First-principles data

Formula  Space group  Case  lab value  Theory  Result
In₃Al₇Sb₁₀  C222, #21  (150) facet  -  r2SCAN+rVV10  surface energy γ 0.69 J m-2
GaTi₁₇O₃₆  Cmmm, #65  -  -  DFT (r2SCAN)  volume 10.4 Å³ per atom
K₃PdH₃  P4₂/mnm, #136  -  volume 21.54 Å³/atom (diffraction)  DFT (r2SCAN)  volume 21.1 Å³ per atom
Hg₂Ta₂O₇  Fd3̄m, #227  -  -  DFT (r2SCAN)  mass density 10.08 g/cm³; energy above the lowest-energy combination of other phases -24 meV per atom; cohesive energy (E_coh) 5.46 eV atom⁻¹